First-principles data

ruthenium cobalt platinum silicide RuCoPt2Si8 in P4mm, no. 99; LDA; average DOS within approximately ±0.4 eV of the Fermi level 0.296 states/eV per atom
HfSnS4, sheet; PBEsol; electron affinity 6.26 eV
Mg2AsI in R3m, no. 160; HSE06; theoretical minimum direct band gap 1.409 eV
CdZn3S3Se in R3m, +1% biaxial strain in the (0001) plane; Stillinger-Weber (force field); energy relative to the unstrained structure 1.932 meV atom⁻¹; mean in-plane normal stress in the tension-positive convention 1.376 GPa
ordered NiSi0.25Ge0.75 in I4mm, no. 107; MACE-MPA-0 (machine-learned potential); wavenumber of the lowest-lying optical phonon at the Brillouin zone centre (negative if imaginary) 64.04 cm-1
NaLaHfTiO6 in F-43m, no. 216; PBEsol; theoretical E_g 2.39 eV
t-HfO2; SevenNet-l3i5 (machine-learned potential); modulus of rigidity (Hill average) 49.20 GPa; isotropic Young's modulus in the Voigt–Reuss–Hill (VRH) scheme 134.9 GPa; C11 355.0 GPa; C12 228.6 GPa; C13 53.39 GPa; C33 264.3 GPa; vs expt.: HfO2 (P21/c): shear modulus = 109.2 GPa (powder, sonic resonance at room temperature); HfO2 (monoclinic, P21/c): Young's modulus = 240 GPa (298 K)
iridium nickel germanide Ir4Ni2Ge3 in Amm2, no. 38; PBE; average volume per atom 13.9 Å³ per atom